DFT results

crystal; symmetry; case; method; remark; result; measured
3R-molybdenum ditelluride; -; under biaxial strain of +3% in the (0001) plane; DFT-HSE06; -; calculated VBM–CBM gap 0.76 eV; unstrained MoTe2 (2H hexagonal, P63/mmc): band gap 0.83 eV
AgZn3InSe5; P1; -; r²SCAN0; -; calculated smallest direct gap 2.696 eV; -
Co3CuN; Pm-3m; -; DFT-PBEsol; without LO-TO splitting; highest Γ-point phonon frequency 625 cm-1; -
Nb2Ta3CN4; P-6m2; -; PET-OMat-S (machine-learned potential); -; "shear modulus (VRH average) 200.7 GPa; VRH Young's modulus 498.5 GPa; c11 583.9 GPa; c12 180.6 GPa; c13 159.2 GPa; c33 740.1 GPa"; -
CaSF6; C2; -; DFT-PBEsol; -; "minimum optical phonon frequency ω_min at the Γ point (imaginary modes negative) 44.29 cm-1; orientationally averaged electronic relative permittivity εr,∞ 2.277; polarization-averaged long-wavelength refractive index 1.509"; -
RhHfLiSi; F-43m; -; DFT-PBEsol; -; "Poisson's ratio (Voigt–Reuss–Hill average) 0.289; longitudinal wave speed cL in a polycrystal 5.373 km/s; transverse sound velocity vt of the polycrystalline aggregate 2.926 km/s; θD from the mean sound velocity 401.1 K"; -
In3NaP2Te2; P-4m2; under biaxial strain of -2% in the (001) plane; HISS; -; minimum optical phonon frequency ω_min at the Γ point (imaginary modes negative) 26.72 cm-1; -
SnCsCl2Br; Cm; -; DFT-PBEsol; -; E_form -1.45 eV/atom; -